Calculated properties

According to GGA-PBEsol, In2GeHfO7 in Cm has a calculated minimum direct energy gap of 2.336 eV.
At the WC level, ordered Ga0.75Al0.25N in P-43m, No. 215 (+0.5% strain applied along the [111] axis) shows a calculated minimum direct energy gap of 2.021 eV. In experiments on Ga0.75Al0.25N (alloy, P63mc), the band gap is 3.95 eV (film, 106 nm, 300 K, spectroscopic ellipsometry).
According to HSE06@PBE, Zn3S2Se in P3m1, No. 156 has a calculated minimum direct energy gap of 2.495 eV.
At the HSE06@PBE level, ordered Cd0.25Hg0.75Cl2 in P-42m, No. 111 shows a calculated minimum direct energy gap of 3.098 eV.
According to RPBE, ordered MgS0.5Te0.5 in P3m1, No. 156 (+1% (0001) biaxial strain) has a calculated minimum direct energy gap of 1.734 eV.
According to HSE06 hybrid DFT, TiO2-II (+1.6% strain applied along the [001] axis) has a calculated minimum direct energy gap of 3.975 eV. Measurements on unstrained TiO2 (anatase, I41/amd) find a smallest direct gap of 3.5 eV.
According to HSE06@PBE, GeSiN2O in Cm, No. 8 (-2% strain applied along the [100] axis) has a calculated minimum direct energy gap of 4.963 eV.
According to B3LYP, ScAlIn2O6 in R3, No. 146 (+2.4% (10-10) biaxial strain) has a calculated minimum direct energy gap of 4.358 eV.